When BeZnSi2Sb4 in I-4 is calculated with DFT-PBEsol, the volume is 26 Å³/atom.
When ZnCd2STe2 in C222 is calculated with DFT-r2SCAN, the volume is 26 Å³/atom.
We ran PBEsol0 on Ag2CdSiSe2Te2 in C2 and found that its volume is 27 Å³/atom.
We ran DFT-r2SCAN on HfSn2O6 in P-31m and found that its volume is 12 Å³/atom.
We ran r2SCAN+D3(BJ)-ATM on GaAl3BAs5 in R3m ((0001)-plane biaxial strain: -1.5%) and found that its volume is 20 Å³/atom.
We ran DFT (LDA) on BaAsH in R3m and found that its volume is 24 Å³/atom.
We ran r2SCAN+SOC on RuAl2 in I4/mmm and found that its volume is 14 Å³/atom.
When MgYAgAu in I4/mmm is calculated with optB88-vdW, the volume is 21 Å³/atom.
When Ag2O3 in Fdd2 is calculated with DFT-PBEsol, the volume is 12 Å³/atom. In the lab, it shows a volume of 12.36 Å³/atom (diffraction).
We ran HSEsol on HfNi2Si2 in I4/mmm and found that its volume is 13 Å³/atom.
We ran DFT (LDA) on wurtzite ZnSe in P63mc (at 3 GPa) and found that its volume is 21 Å³/atom. When ZnSe (P63mc) at ambient pressure is measured, the volume is 22.39 Å³/atom (diffraction).
We ran revTPSS on ω-Nb and found that its volume is 18 Å³/atom. Experimentally, Nb (Im-3m) has a volume of 17.98 Å³/atom (diffraction).
We ran BEEF-vdW on K2TeI4 in I4/mmm and found that its volume is 48 Å³/atom.
When Zr4Ta4Al3Ga in Amm2 is calculated with SOGGA11, the volume is 20 Å³/atom.
When zinc-blende MgTe (uniaxial strain ε = -2% along [110]) is calculated with PET-OMAD-S (machine-learned potential), the volume is 33 Å³/atom. Measurements on unstrained MgTe (P63mc) find a volume of 33.00 Å³/atom (diffraction).
When Zn3S2Te in I-4m2 (uniaxial strain ε = -0.5% along [001]) is calculated with DFT (LDA), the volume is 22 Å³/atom.
When YPd in Cmcm is calculated with vdW-DF, the volume is 23 Å³/atom.
When Ba2CuNiGe6 in Amm2 (under 8 GPa) is calculated with r2SCAN+SOC, the volume is 19 Å³/atom.
When ZrS2 in R-3m is calculated with rVV10, the volume is 24 Å³/atom.
When RaIn2Br6 in R3 is calculated with r2SCAN+D3(BJ)-ATM+SOC, the volume is 40 Å³/atom.
We ran r2SCAN+SOC on LaY2Cu in P4mm and found that its volume is 29 Å³/atom.
We ran HSEsol+SOC on Ta2Al in P6_3/mmc and found that its volume is 17 Å³/atom.
When EuSb2O4I in P4/mmm is calculated with MACE-MPA-0 (machine-learned potential), the volume is 18 Å³/atom.
We ran DFT-r2SCAN on GaAl2N3 in Imm2 and found that its volume is 11 Å³/atom.
We ran SCAN+rVV10 on RuPdSi2 in Fm-3m and found that its volume is 13 Å³/atom.
When Sr3GeO in Imma is calculated with DFT-r2SCAN, the volume is 26 Å³/atom. Experimentally, Sr3GeO (Pnma) has a volume of 25.73 Å³/atom (diffraction).
We ran DFT (LDA) on ZrTe in P-6m2 and found that its volume is 23 Å³/atom. As measured, it has a volume of 23.68 Å³/atom (diffraction).
When K4SeTe in R-3m is calculated with r2SCAN+D3(BJ), the volume is 40 Å³/atom.
When Hf3ZrSi2 in Fmm2 is calculated with DFT-PBEsol, the volume is 18 Å³/atom.
We ran PET-MAD-S 1.6 (machine-learned potential) on Ca2Ir2GaSi in P4mm and found that its volume is 21 Å³/atom.
When CuCoS2 in P2_1/m is calculated with PET-OMat-S+D3(BJ) (machine-learned potential), the volume is 16 Å³/atom.
We ran CHGNet 0.3.0 (machine-learned potential) on Pt8NiPd in P4/m and found that its volume is 15 Å³/atom.